When tetragonal PbSbO2I (space group I4mm) is calculated with HSE06+D3, the calculated lowest direct bandgap is 2.73 eV, the calculated band gap in the presence of spin-orbit coupling is 1.99 eV, the density ρ is 8.00 g/cm^3 and the energy above the convex hull of competing phases is 70 meV atom⁻¹. In the lab, PbSbO2I (alloy, I4/mmm) shows a band gap of 2.48 eV (UV/Vis diffuse reflectance).
We ran HSE06 on orthorhombic Ca2Ga4Si5O18 (space group Cccm) and found that its calculated lowest direct bandgap is 6.05 eV.
When rhombohedral Lu6MoO12 (space group R-3) is calculated with HSE06, the calculated lowest direct bandgap is 3.73 eV, the density ρ is 9.12 g/cm^3 and the energy above the convex hull of competing phases is 17 meV atom⁻¹.
We ran PBEsol on BaThN2 (space group P63/mmc) and found that its calculated lowest direct bandgap is 0.49 eV.
We ran r2SCANh on wolframite-type scandium niobate (space group P2/c) and found that its calculated lowest direct bandgap is 4.97 eV, its calculated band gap in the presence of spin-orbit coupling is 4.92 eV, its density ρ is 4.84 g/cm^3 and its energy above the convex hull of competing phases is -58 meV atom⁻¹. Experimentally, it has an optical gap of 4.8 eV (from a fit with excitons, not a Tauc plot, at room temperature, by diffuse reflectance, on a powder).
When HP-bismuth oxide is calculated with HSE06, the calculated lowest direct bandgap is 2.73 eV, the density ρ is 9.48 g/cm^3 and the energy above the convex hull of competing phases is 51 meV atom⁻¹. Measurements on Bi2O3 (bismite, P21/c) find a density of 9200 kg/m³ (298 K). Measurements on Bi2O3 (β, tetragonal, P-421c) find a band gap of 2.58 eV.
When tetragonal AgCd2GaO4 (space group I-4) is calculated with HSE06, the calculated lowest direct bandgap is 1.13 eV, the calculated band gap in the presence of spin-orbit coupling is 1.08 eV, the density ρ is 6.46 g/cm^3 and the energy above the convex hull of competing phases is 51 meV atom⁻¹.
We ran HSE06 on cubic zinc polonide (space group F-43m) and found that its calculated lowest direct bandgap is 0.42 eV, its calculated band gap in the presence of spin-orbit coupling is 0.00 eV, its density ρ is 7.10 g/cm^3 and its energy above the convex hull of competing phases is -366 meV atom⁻¹. Experiment gives it a density of 7.2 g/cm³ (sphalerite).